Calculated properties

At the r2SCAN+rVV10 level, AgGaSi2P4 [#82] shows a bulk modulus of 97 GPa. According to DFT (PBEsol), Sc6C2O2N [#12] has a bulk modulus of 154 GPa. At the r2SCAN+U level, Mn5Ti3Ge2O20 [#10] shows a bulk modulus of 244 GPa. At the r2SCAN meta-GGA level, K3GeBS5 [#2] shows a bulk modulus of 11 GPa. At the r2SCAN meta-GGA level, Zr2SnGeTe2 [#129] shows a bulk modulus of 91 GPa. According to r2SCAN+U+rVV10, CoBO3 [#167] has a bulk modulus of 248 GPa. At the DFT (PBEsol) level, Mo2TcGe [P42/mmc] shows a bulk modulus of 265 GPa. According to r2SCAN meta-GGA, RaBeSiS4 [#23] has a bulk modulus of 36 GPa. According to r2SCAN+rVV10, NiBi2 [#225] has a bulk modulus of 83 GPa. According to DFT (PBEsol), TiVRe2 [#225] has a bulk modulus of 278 GPa. According to r2SCAN+rVV10, CuPdCl4 [#55] has a bulk modulus of 22 GPa. According to r2SCAN+rVV10, SrHgSiS4 [Pnn2] has a bulk modulus of 42 GPa. According to r2SCAN+rVV10, Cs8Ga27Sb19 [#146] has a bulk modulus of 45 GPa. At the r2SCAN meta-GGA level, Rb7Pb7O9(BO3) [R3] shows a bulk modulus of 20 GPa. At the r2SCAN meta-GGA level, Nb4CoSi [#124] shows a bulk modulus of 200 GPa. According to r2SCAN meta-GGA, Mg2AlB6 [P6/mmm] has a bulk modulus of 169 GPa. According to DFT (PBEsol), Th2Pt2Au2InSn [#164] has a bulk modulus of 132 GPa. According to r2SCAN meta-GGA, wolframite-type magnesium tungstate [#13] has a bulk modulus of 150 GPa. Experimentally, it has a bulk modulus of 160 GPa (wolframite, powder, high-pressure x-ray diffraction). At the r2SCAN meta-GGA level, D022 tantalum trialuminide shows a bulk modulus of 143 GPa. At the r2SCAN+U level, TlFeOF2 [#123] shows a bulk modulus of 105 GPa. According to r2SCAN meta-GGA, lutetium nitride (LuN) [#225] has a bulk modulus of 186 GPa. At the r2SCAN+rVV10 level, Ge3Se2I2 [#166] shows a bulk modulus of 33 GPa. According to r2SCAN meta-GGA, lutetium calcium oxyborate (Ca4LuO(BO3)3) [#8] has a bulk modulus of 112 GPa. At the r2SCAN+U level, Cu3Mo2O9 [#2] shows a bulk modulus of 40 GPa. According to r2SCAN+rVV10, Ba4PbBi5 [#12] has a bulk modulus of 36 GPa. At the r2SCAN meta-GGA level, MgB2N2 [R-3m] shows a bulk modulus of 259 GPa. According to r2SCAN+U, K2Cu2(SeO3)3 [#12] has a bulk modulus of 55 GPa. According to r2SCAN meta-GGA, GaAl3As4 [#156] has a bulk modulus of 75 GPa. According to r2SCAN meta-GGA, Na4Li7MgSn4 [#215] has a bulk modulus of 29 GPa. According to r2SCAN meta-GGA, KBe2AlO4 [P-3m1] has a bulk modulus of 170 GPa. At the DFT-LDA level, CoNi2Sb3 [#167] shows a bulk modulus of 149 GPa. At the r2SCAN+rVV10 level, CuAsTeSe [#12] shows a bulk modulus of 38 GPa.